Computed values

r²SCAN+SOC predicts that orthorhombic La2Au4Zn2AlGa (space group C222) (applied [100]–[010] shear of +5.4%) has a computed band gap of 0.0 eV. DFT-PBEsol gives rhodochrosite (manganese carbonate) a volume of 10 Å³ per atom. Experimentally, MnCO3 (R-3c) has a volume of 10.29 Å³/atom (295 K, diffraction).